DFT results

cryolite-type Na₃NiF₆ by r2SCAN+U (remark: the magnetic order is undecided) => largest atomic magnetic moment 0.91 Bohr magnetons, net magnetization 0.10 T, energy change from FM to the most stable non-FM ordering 0.0 meV per magnetic atom
NaGdSe₂ (space group R-3m, no. 166) by DFT (r2SCAN) => largest atomic magnetic moment 6.99 Bohr magnetons, net magnetization 0.00 T, energy change from FM to the most stable non-FM ordering -2 meV per magnetic atom
FeV2O4 (space group Fd-3m) by DFT (PBE) => largest atomic magnetic moment 3.11 Bohr magnetons, net magnetization 0.00 T, absolute value of the spin polarization at EF 100 %, energy change from FM to the most stable non-FM ordering -188 meV per magnetic atom [experiment: saturation moment per atom 0.279 μB (spinel, 4.2 K)]
Heusler Cu₂CoSn by DFT (PBEsol) => largest atomic magnetic moment 1.10 Bohr magnetons, net magnetization 0.00 T, absolute value of the spin polarization at EF 0.0 %, energy change from FM to the most stable non-FM ordering -27 meV per magnetic atom
LaMnAl (space group P4/nmm, no. 129) by DFT (r2SCAN) => largest atomic magnetic moment 3.95 Bohr magnetons, net magnetization 0.00 T, absolute value of the spin polarization at EF 0.0 %, energy change from FM to the most stable non-FM ordering -48 meV per magnetic atom
Cs2BeVF6 (space group Pmc21) by r2SCAN+U => largest atomic magnetic moment 2.16 Bohr magnetons, net magnetization 0.00 T, energy change from FM to the most stable non-FM ordering -238 meV per magnetic atom
Fe3GaTe2 (space group P63/mmc) by r2SCAN+rVV10 (remark: the magnetic order is undecided) => largest atomic magnetic moment 2.80 Bohr magnetons, net magnetization 0.71 T, absolute value of the spin polarization at EF 16 %, energy change from FM to the most stable non-FM ordering 1 meV per magnetic atom [experiment: ordered moment 1.68 μB (hexagonal layered van der Waals, for Fe, 3 K, vibrating sample magnetometry), saturation moment per atom 0.8403 μB (single crystal, 3 K, vibrating sample magnetometry)]
Li2FeTe2 (space group Ibam) by DFT (r2SCAN) => largest atomic magnetic moment 3.27 Bohr magnetons, net magnetization 0.00 T, energy change from FM to the most stable non-FM ordering -49 meV per magnetic atom
Pb₂CrWO₆ (space group I4mm, no. 107) by r2SCAN+U => largest atomic magnetic moment 2.36 Bohr magnetons, net magnetization 0.00 T, energy change from FM to the most stable non-FM ordering -61.8 meV per magnetic atom
Mn₈Ir₉Ga₂ (space group P4mm, no. 99) by DFT (r2SCAN) => largest atomic magnetic moment 3.80 Bohr magnetons, net magnetization 0.00 T, absolute value of the spin polarization at EF 0.0 %, energy change from FM to the most stable non-FM ordering -78.6 meV per magnetic atom
K₂MnCl₆ (space group Fm-3m, no. 225) by DFT (r2SCAN) => largest atomic magnetic moment 2.91 Bohr magnetons, net magnetization 0.00 T, energy change from FM to the most stable non-FM ordering -4 meV per magnetic atom
CaMnSb₂ (space group P4/nmm, no. 129) by DFT (r2SCAN) => largest atomic magnetic moment 4.11 Bohr magnetons, net magnetization 0.00 T, absolute value of the spin polarization at EF 0.0 %, energy change from FM to the most stable non-FM ordering -313.7 meV per magnetic atom